Computed values

K₈Tl₁₁ [R-3c, #167]; r²SCAN; mean atomic volume: 39 Å3/atom
Na3Y3PdO8 [R-3m]; r²SCAN; mean atomic volume: 14 Å3/atom
Li₂Fe₂Br₇ [Pc, #7]; r²SCAN+U+rVV10; mean atomic volume: 29 Å3/atom
NaInGe2O6 [C2/c]; r²SCAN; mean atomic volume: 13 Å3/atom [experimental value: volume 12.54 Å³/atom (293 K, diffraction)]
ScTaPd6 [P4/mmm]; r²SCAN; mean atomic volume: 15 Å3/atom
La₂RhPdAu [P2₁/m, #11]; r²SCAN; mean atomic volume: 25 Å3/atom
ordered CaZr₀.₂₅Ti₀.₇₅GeO₅ [P-1, #2]; r²SCAN; mean atomic volume: 12 Å3/atom
CrMnAs₂ [P-3m1, #164]; r²SCAN; mean atomic volume: 17 Å3/atom